TaZr2Mn in Immm by PBEsol -> formation energy from the elements 0.1 eV per atom
K2CaZnF6 in Fm-3m by PET-MAD-S 1.6 (machine-learned potential) (remark: without LO-TO splitting) -> ω_max(Γ) 513 cm⁻¹
VMoS4 in Pm by rVV10 -> calculated energy gap 0.0 eV
B2 RhAl, (111)-plane biaxial strain: -1% by PET-OMat-S (machine-learned potential) -> wavenumber of the lowest-lying optical phonon at the Brillouin zone centre (negative if imaginary) 263.6 cm⁻¹
CaZn2PBr3 in Pm by r2SCAN+rVV10 -> cell volume per atom 27 Å^3/atom
Ca3SbBrCl2 in P4/mmm by r2SCAN (remark: doubtful) -> double refraction (ne − no) -0.046
KAuP2 in Cm by MACE-MPA-0 (machine-learned potential) (remark: without LO-TO splitting) -> ω_max(Γ) 380 cm⁻¹
MgZn3S2Te2 in R3m by r2SCAN -> calculated direct band gap 0.963 eV
NbSiC2 in R3m by r2SCAN -> formation energy from the elements 0.0 eV per atom
ScCuSn in P63mc by r2SCAN -> cell volume per atom 19 Å^3/atom
AgTlS in P4/nmm by r2SCAN+rVV10 -> unit-cell edge length a 4.159 Å, length of lattice vector c 8.037 Å, mass per unit volume 8.227 g/cm3, mean NN distance 2.831 Å
BaThF6 in Fm-3m by HISS -> calculated direct band gap 9.248 eV
HfNb5Pd2 in Immm by HSE06 -> cell volume per atom 17 Å^3/atom
Li2AcBSe3S in Cm by r2SCAN -> calculated energy gap 1.9 eV
Sr2Ta2O7 in Cmcm by r2SCAN -> cell volume per atom 14 Å^3/atom; vs measured: Sr2Ta2O7 (Cmc21): volume = 13.84 Å³/atom (diffraction)
MgSc2Se2Te2 in P1 by PBEsol -> εs 10